Simulation summary

We ran DFT-r2SCAN on the magnesium mercury beryllium sulfide MgHgBeS3 [Imm2, #44] ((001) plane strained biaxially by -1.5%) and found that its lowest zone-centre optic mode frequency (negative when imaginary) is 30.81 cm^-1.
When LiCaN [P42/mmc] is calculated with N12-SX, the calculated band gap Eg is 2.03 eV.
We ran TM on Ra4AsP3H4 [R3m, #160] and found that its electron band mass is 0.49 m0.
We ran MS-PBEl on the lutetium gold gallium sulfide LuAu2GaS4 [I-4, #82] and found that its V/N is 23.2 Å³ per atom.
As measured, Ca3AsBr3 (Pm-3m) has a = 5.91 Å. We ran DFT-r2SCAN on Ca3AsBr3 [Pm-3m, #221] and found that its density ρ is 3.478 g cm⁻³, its mean nearest-neighbour (NN) spacing is 2.961 Å, its a is 5.921 Å and its average Ca-site bond length (6 nearest neighbors) is 2.961 Å.
In the lab, unstrained CuSiO3 (R-3) shows a volume of 15.50 Å³/atom (diffraction). We ran HSE06+D3(BJ) on copper metasilicate [Pmma, #51] ((001) plane strained biaxially by -0.5%) (remark: not the ground state) and found that its V/N is 11.2 Å³ per atom.
We ran DD-RSH-CAM on Ge2N2O [Cmc21, #36] and found that its calculated band gap Eg is 5.75 eV.
We ran HISS on the lanthanum cobalt nickel oxide La2CoNiO6 [R-3, #148] (shear strain of +2.4% between the [11-20] and [1-100] directions) and found that its magnetic moment per atom is 0.30 Bohr magnetons per atom.
We ran DFT-r2SCAN on the strontium hafnium platinum oxide Sr2HfPtO6 [C2/m, #12] ((001) plane strained biaxially by -1.5%) and found that its lowest zone-centre optic mode frequency (negative when imaginary) is 72.09 cm^-1, its average high-frequency dielectric constant is 5.109 and its zero-frequency electronic refractive index (directional average) is 2.260.
We ran DFT-HSE06 on GaAlIn3BAs6 [Cm, #8] and found that its electron band mass is 0.08 m0.
When Al2PSb [P3m1, #156] (uniaxially strained by +3% along [11-20], zero transverse strain) is calculated with revPBE0, the calculated direct gap Eg,dir is 1.422 eV.
We ran DFT (LDA) on the Rh-Cd-Cu compound Rh2CdCu3 [Cmmm, #65] (lattice parameters set to Rh2CdZn3 values) and found that its calculated band gap Eg is 0.00 eV.
When Na3F2Cl [P-3m1, #164] is calculated with DFT-HSE06, the V/N is 15.6 Å³ per atom.
We ran DFT-r2SCAN on the Ru-Ir-Ga compound RuIrGa2 [P4/mmm, #123] and found that its ⟨ρλ⟩ (orientational average) is 10.84 10⁻¹⁶ Ω m², its product of resistivity and electron mean free path in the ab plane is 10.87 10⁻¹⁶ Ω m², its ρλ product along [001] is 10.76 10⁻¹⁶ Ω m², its Poisson's ratio (Hill) is 0.304, its longitudinal acoustic velocity (polycrystalline average) is 5.372 km s⁻¹ and its transverse sound velocity vt of the polycrystalline aggregate is 2.852 km s⁻¹.
When Cu3TaS2Te2 [Cmm2, #35] is calculated with PET-OMAD-S (machine-learned potential), the formation enthalpy is -0.42 eV per atom.
We ran DFT-HSE06 on MgCd3S2Se2 [R3m, #160] and found that its calculated band gap Eg is 0.95 eV.
We ran evGW0@r²SCAN on Zn2TiSnO6 [R3] (on the lattice of Zn2HfSnO6) and found that its calculated direct gap Eg,dir is 4.637 eV.
We ran DFT-PBEsol on the lanthanum platinum antimonide LaPtSb [F-43m, #216] (remark: without LO-TO splitting) and found that its top zone-centre optical mode is 155 cm^-1.
In the lab, unstrained SiO2 (rutile (stishovite), P42/mnm) shows a highest zone-centre phonon of 967 cm⁻¹ (Raman scattering). When silica [P21/c, #14] (-2.4% biaxial (001) strain at constant perpendicular cell length) is calculated with DFT-r2SCAN (remark: without LO-TO splitting), the top zone-centre optical mode is 1196 cm^-1.
When Be2Zn4Se2TeS3 [Cm, #8] is calculated with DFT-HSE06, the mean bond length at the Te site for 4-fold coordination is 2.489 Å and the mean bond length at the S site for 4-fold coordination is 2.329 Å.
When the calcium aluminum gallium oxide CaAl2Ga2O7 [P-1, #2] is calculated with DFT (LDA), the electron band mass is 0.40 m0.
We ran DFT-r2SCAN on CSi5 [Imm2, #44] and found that its V/N is 16.3 Å³ per atom.
Experiment gives unstrained PbTiO3 (tetragonal perovskite, P4mm) a = 3.903, c = 4.154 Å (293 K). Experiment gives unstrained PbTiO3 (tetragonal, P4mm) a density of 7.999 g/cm³ (single crystal). We ran DFT-r2SCAN on macedonite (lead titanate) ((110) plane strained biaxially by +1.5%) and found that its a is 3.884 Å, its density ρ is 7.548 g cm⁻³, its mean nearest-neighbour (NN) spacing is 1.995 Å, its shortest bond length from Pb to its first coordination sphere is 2.493 Å, its largest Pb–ligand distance in the first coordination shell is 2.857 Å and its strain along the (110) plane normal is -0.714 %.
When MgSc2GeO6 [P-3m1, #164] ((0001) plane strained biaxially by -0.8%) is calculated with DFT (LDA), the V/N is 11.3 Å³ per atom.
When Sn3SiGe4 [Amm2, #38] is calculated with DFT-HSE06, the density of states within about 0.2 eV of the Fermi energy is 0.028 states/eV per atom.
We ran PET-MAD-S 1.6 (machine-learned potential) on Na2CdSnCl6 [R3] and found that its elastic stiffness constant C44 is 12.37 GPa, its Poisson's ratio (Hill) is 0.345, its longitudinal acoustic velocity (polycrystalline average) is 3.658 km s⁻¹, its transverse sound velocity vt of the polycrystalline aggregate is 1.779 km s⁻¹ and its Debye temperature from elastic constants is 200.3 K.
We ran DFT-r2SCAN on Pd2AgZn [Fm-3m] (at 16 GPa) and found that its density of states within about 0.2 eV of the Fermi energy is 0.160 states/eV per atom and its average Fermi velocity is 10.79 10⁵ m/s.
We ran DFT-PBEsol on BaHfN2 [I-42d] and found that its electron band mass is 0.35 m0.
When the lanthanum cobalt phosphide LaCoP [I41md, #109] ((001) plane strained biaxially by -1.6%) is calculated with DFT (LDA), the calculated band gap Eg is 0.00 eV.
When the zirconium molybdenum silicide ZrMoSi6 [P4/mmm, #123] is calculated with r²SCAN+rVV10, the magnetic moment per atom is 0.06 Bohr magnetons per atom.
We ran DFT-r2SCAN on Mg2GaPN4 [Pmn21] and found that its lowest zone-centre optic mode frequency (negative when imaginary) is 156.3 cm^-1, its average high-frequency dielectric constant is 4.359 and its zero-frequency electronic refractive index (directional average) is 2.088.
Measurements on Cs2Ag2TiS4 (P42/mcm) find a volume of 27.35 Å³/atom (153 K, diffraction). When the cesium silver titanium sulfide Cs2Ag2TiS4 [C222, #21] is calculated with DFT-PBEsol, the V/N is 26.7 Å³ per atom.